A (001) slab of AuCu<sub>4</sub>Li<sub>2</sub>AsCl (P4/nmm) was studied in r²SCAN, where its work function equals 3.87 eV.
Within r²SCAN, CdAs (Pbca) is found to have a density of 6.49 g/cm^3, a ΔE vs. competing phases of 11 meV/atom and a cohesion energy of 2.13 eV/atom. When it is measured, the density is 6.63 g/cm³ (orthorhombic).
Within r²SCAN, BaMnNi3ZnGaGeAs (P4/nmm) is found to have a density of 6.96 g/cm^3, a ΔE vs. competing phases of 46 meV/atom, a cohesion energy of 3.89 eV/atom and a DOS(E<sub>F</sub>) of 0.43 per eV per atom.
TiY<sub>2</sub>O<sub>5</sub> (P2<sub>1</sub>/c) (without spin polarization) was studied in r²SCAN, where its density equals 5.16 g/cm^3 and its cohesion energy equals 7.08 eV/atom.
Within r²SCAN, Na3La9Gd4Ru4I20 (P1) is found to have a volume of 38.4 A^3/atom.
VMnAgSe<sub>4</sub> (Imma) was studied in r²SCAN+rVV10, where its total magnetic moment per atom equals 0.72 μB/atom.
Within r²SCAN, Ir<sub>3</sub>Ca (Pc) is found to have a formation energy from the elements of -0.35 eV/atom.
AlInBaSi (Pmn2<sub>1</sub>) was studied in r²SCAN, where its density equals 4.68 g/cm^3, its ΔE vs. competing phases equals 52 meV/atom, its cohesion energy equals 3.60 eV/atom and its DOS(E<sub>F</sub>) equals 0.06 per eV per atom.
Within r²SCAN, FeGe (iron monogermanide) (P4/mmm) is found to have a volume of 12.7 A^3/atom. As measured, FeGe (P213) has a volume of 12.89 Å³/atom (diffraction).
Within r²SCANh, CrOsO4 (P21/c) is found to have a calculated smallest direct band-gap energy E<sub>g</sub>,dir of 1.45 eV and a density of 8.19 g/cm^3.
A (10-13) slab of PtY<sub>2</sub>As<sub>2</sub> (P6<sub>3</sub>/mmc) was studied in r²SCAN, where its surface energy equals 1.12 J m-2.
Within r²SCAN+DMFT at 600 K with a fixed double counting, Ga<sub>3</sub>Fe<sub>2</sub>Mn<sub>4</sub> (P-3m1) is found to have a minimum of the magnetic-ion character at the VBM and at the CBM (DMFT, 0 if gapless or if the gap is set by a wide band) of 0.00 % and a DMFT average long-lived local moment per Mn atom of 2.79 μ_B.
SnPtS<sub>2</sub> (Pc) was studied in r²SCAN+rVV10, where its density equals 7.39 g/cm^3, its ΔE vs. competing phases equals 131 meV/atom and its cohesion energy equals 4.40 eV/atom.
Within r²SCAN+U, Mo<sub>6</sub>Al<sub>4</sub>O<sub>15</sub> (R-3c) is found to have a bulk elastic modulus of 217 GPa.
Within r²SCAN, Cr2TiGeSe6 (Fdd2) is found to have a density of 5.27 g/cm^3, a ΔE vs. competing phases of 59 meV/atom and a cohesion energy of 3.87 eV/atom.
Within r²SCAN+rVV10, WTaAlO<sub>7</sub> (Pnna) is found to have a density of 7.93 g/cm^3, a ΔE vs. competing phases of 62 meV/atom and a cohesion energy of 6.87 eV/atom.
Al<sub>3</sub>Mo<sub>2</sub>Sr<sub>3</sub> (Amm2) was studied in r²SCAN, where its formation energy from the elements equals -0.14 eV/atom.
Ba2SrY2Cu2PtO10 (C2/m) was studied in r²SCAN+U, where its bulk elastic modulus equals 116 GPa.
ScGeSeF<sub>5</sub> (Imma) was studied in HSE, where its calculated band-gap energy equals 2.75 eV.
Na3Cu3O4 (C2/m) was studied in r²SCAN+U, where its density equals 4.51 g/cm^3 and its ΔE vs. competing phases equals 45 meV/atom.
Within r²SCAN, WSi<sub>3</sub> (Fddd) is found to have a total magnetic moment per atom of 0.00 μB/atom.
Within r²SCAN, CoBaN (P6<sub>3</sub>/mmc) (remark: the magnetic order is undecided) is found to have a maximum local moment m<sub>max</sub> of 1.73 μ_B, a μ<sub>0M</sub> of 0.37 T, a modulus of the electron spin polarization P(E<sub>F</sub>) of 66 % and a ferromagnetic stabilization energy relative to the lowest competing magnetic order of 2.5 meV per magnetic atom.
Within r²SCAN, Mn<sub>3</sub>ScSi (P4/nmm) is found to have a formation energy from the elements of -0.36 eV/atom.
Within r²SCAN+rVV10, ZrN<sub>2</sub>O<sub>5</sub> (P2) is found to have a calculated band-gap energy of 3.22 eV.
Within r²SCAN+rVV10, AgBiO3 (R-3) is found to have a bulk elastic modulus of 93 GPa.
MoSi (P4/nmm) was studied in r²SCAN+DMFT at 600 K with a fixed double counting, where its minimum of the magnetic-ion character at the VBM and at the CBM (DMFT, 0 if gapless or if the gap is set by a wide band) equals 0.00 %.
Ni<sub>2</sub>Co (Pnma) was studied in r²SCAN, where its maximum local moment m<sub>max</sub> equals 1.99 μ_B, its μ<sub>0M</sub> equals 1.21 T, its modulus of the electron spin polarization P(E<sub>F</sub>) equals 73 % and its ferromagnetic stabilization energy relative to the lowest competing magnetic order equals 57 meV per magnetic atom.
V<sub>8</sub>La<sub>4</sub>SrLi<sub>6</sub>O<sub>24</sub> (P2) was studied in r²SCAN, where its volume equals 10.8 A^3/atom.
Within r²SCAN, Fe<sub>8</sub>Nb<sub>3</sub>Sc (P-3m1) is found to have a maximum local moment m<sub>max</sub> of 2.65 μ_B, a μ<sub>0M</sub> of 1.16 T, a modulus of the electron spin polarization P(E<sub>F</sub>) of 36 % and a ferromagnetic stabilization energy relative to the lowest competing magnetic order of 19 meV per magnetic atom.
Within r²SCAN+rVV10, InSe (indium(II) selenide) (R-3) is found to have a formation energy from the elements of -0.56 eV/atom. In experiments on InSe (rhombohedral, R3m), the formation enthalpy is -118 kJ/mol (298 K).
AlGe (P-1) was studied in r²SCAN, where its formation energy from the elements equals 0.03 eV/atom.
Within GGA-PBEsol, rock-salt germanium monoselenide (Fm-3m) is found to have a bulk elastic modulus of 66 GPa. As measured, GeSe (Pnma) has a bulk modulus of 37.9 GPa.